{"formula": "FeCo2Ir2ZnGa2", "sg": "P4/mmm", "case": "2 + 2 superlattice", "xc": "DFT (LDA)", "density of electronic states g(E) within roughly 0.4 eV on either side of the Fermi level [states/eV per atom]": 0.565, "spin polarisation near the Fermi level [%]": -12.03, "G_Hill [GPa]": 102.8, "E_VRH [GPa]": 270.7, "single-crystal elastic constant C11 [GPa]": 401.2, "single-crystal elastic constant C12 [GPa]": 139.7}
{"formula": "B19 TiAu martensite", "xc": "DFT-HSE06", "density of electronic states g(E) within roughly 0.4 eV on either side of the Fermi level [states/eV per atom]": 0.531, "spin polarisation near the Fermi level [%]": -4.91, "maximum spin magnetic moment on a single atom [μB]": 1.133, "experiment": "ordered moment = 0.15 μB (for Ti, at 2 K, by neutron diffraction, on a polycrystal)"}
{"formula": "CaPd₂SiP", "sg": "I4mm, No. 107", "xc": "MN15-L", "density of electronic states g(E) within roughly 0.4 eV on either side of the Fermi level [states/eV per atom]": 0.389}
{"formula": "BaSrAu₂Si₂", "sg": "P-6m2, No. 187", "case": "3 + 3 superlattice", "xc": "DFT-HSE06", "density of electronic states g(E) within roughly 0.4 eV on either side of the Fermi level [states/eV per atom]": 0.467}
{"formula": "NiPtGe4", "sg": "P2/m", "case": "1 + 1 superlattice", "xc": "DFT-r2SCAN", "density of electronic states g(E) within roughly 0.4 eV on either side of the Fermi level [states/eV per atom]": 0.365}
{"formula": "BaBiN3", "sg": "Pm-3m", "xc": "DFT (LDA)", "density of electronic states g(E) within roughly 0.4 eV on either side of the Fermi level [states/eV per atom]": 1.032}
{"formula": "bcc elemental chromium", "xc": "BEEF-vdW", "density of electronic states g(E) within roughly 0.4 eV on either side of the Fermi level [states/eV per atom]": 0.823}
{"formula": "NbSeS", "sg": "P-3m1, No. 164", "case": "2 + 2 superlattice", "xc": "rev-vdW-DF2", "density of electronic states g(E) within roughly 0.4 eV on either side of the Fermi level [states/eV per atom]": 0.542}